Calculations on cubic Na₃AsSe₄ [No. 217] with PBEsol yield a formation energy from the elements of -0.68 eV per atom. With HSE06, we obtain for orthorhombic RuAuO₃ [No. 47] a formation energy from the elements of -0.39 eV per atom. With PBEsol, we obtain for orthorhombic Ca₂CuSi [No. 38] a formation energy from the elements of -0.34 eV per atom. Calculations on tetragonal YNiLiSi₂ [No. 119] with optB86b-vdW yield a formation energy from the elements of -0.67 eV per atom. Calculations on Sc2AuIn [P4/mmm] with r2SCAN yield a formation energy from the elements of -0.71 eV per atom. Calculations on monoclinic AgHgPTe₄ [No. 7] with SevenNet-l3i5+D3(BJ) (machine-learned potential) yield a formation energy from the elements of 0.01 eV per atom. Calculations on MoPt2Cu [P4/mmm] with OFR2 yield a formation energy from the elements of -0.30 eV per atom. With LDA, we obtain for monoclinic ScInAl₂N₄ [No. 10] (remark: doubtful: it includes the strain energy of another functional's geometry) a formation energy from the elements of -1.49 eV per atom. Calculations on triclinic Ag₂HgPbS₂TeSe [No. 1] with HSE06 yield a formation energy from the elements of -0.19 eV per atom. With PBEsol, we obtain for tetragonal Be₂CuInTe₄ [No. 121] a formation energy from the elements of -0.25 eV per atom. With PBEsol, we obtain for tetragonal ZrTi₂NbN₄ [No. 123] a formation energy from the elements of -1.69 eV per atom. Calculations on monoclinic Ga₃BNP₃ [No. 8] with PBEsol yield a formation energy from the elements of -0.21 eV per atom. With HSE06, we obtain for tetragonal copper germanide [No. 139] (remark: doubtful: it includes the strain energy of another functional's geometry) a formation energy from the elements of -0.01 eV per atom. With r2SCAN+SOC, we obtain for trigonal TaTiN₂ [No. 150] a formation energy from the elements of -1.49 eV per atom. Calculations on trigonal dititanium nitride [No. 164] with MACE-MPA-0 (machine-learned potential) yield a formation energy from the elements of -1.34 eV per atom. Experimentally, Ti2N (P42/mnm) has a formation enthalpy of -397.4 kJ/mol (handbook value quoted as experimental). Calculations on tetragonal BaRaPb₂F₈ [No. 123] with PBEsol yield a formation energy from the elements of -3.08 eV per atom. Calculations on cubic LiYPdSi [No. 216] with SevenNet-0 (machine-learned potential) yield a formation energy from the elements of -0.66 eV per atom. With HSE06, we obtain for orthorhombic Ag₂In [No. 59] (remark: doubtful: it includes the strain energy of another functional's geometry) a formation energy from the elements of -0.03 eV per atom. With AM05, we obtain for monoclinic SrBa₂Br₅Cl [No. 8] (remark: doubtful: it includes the strain energy of another functional's geometry) a formation energy from the elements of -2.28 eV per atom. With SOGGA, we obtain for orthorhombic BeHg₃Te₂S₂ [No. 35] a formation energy from the elements of -0.21 eV per atom. Calculations on orthorhombic Ba₂Zn₄AlGaSn₂ [No. 38] with BEEF-vdW yield a formation energy from the elements of -0.36 eV per atom. Calculations on trigonal HfTiSi₂C₄ [No. 156] with PET-MAD-S 1.6+D3(BJ) (machine-learned potential) yield a formation energy from the elements of -0.17 eV per atom. Calculations on cubic Ba₂SrSc [No. 216] with AM05+SOC yield a formation energy from the elements of 0.29 eV per atom. Calculations on tetragonal Mg₂Pd₃Zn [No. 123] with MS-B86bl yield a formation energy from the elements of -0.68 eV per atom. With optPBE-vdW, we obtain for triclinic BiSb₅O₈S [No. 1] a formation energy from the elements of -1.32 eV per atom. Calculations on orthorhombic ordered TiGe₀.₅Si₀.₅ [No. 38] with r2SCAN yield a formation energy from the elements of -0.45 eV per atom. With LDA, we obtain for orthorhombic InAl₅P₆ [No. 21] (remark: doubtful: it includes the strain energy of another functional's geometry) a formation energy from the elements of -0.54 eV per atom. Calculations on hexagonal KInO₂ [No. 194] with LDA yield a formation energy from the elements of -1.85 eV per atom. With r2SCAN+D3(BJ), we obtain for trigonal ZrSSe [No. 156] a formation energy from the elements of -1.73 eV per atom. Calculations on Pb3C2Ge [Imm2] with MS1 (remark: doubtful: it includes the strain energy of another functional's geometry) yield a formation energy from the elements of 1.17 eV per atom. Calculations on orthorhombic AgTlTe [No. 63] with r2SCAN+SOC (remark: doubtful: it includes the strain energy of another functional's geometry) yield a formation energy from the elements of -0.21 eV per atom. In the lab, AgTlTe (Pnma) shows a formation enthalpy of -62.8 kJ/mol, or -0.217 eV/atom (298 K, EMF). Calculations on monoclinic In₄NP₂As [No. 6] with LDA yield a formation energy from the elements of -0.12 eV per atom.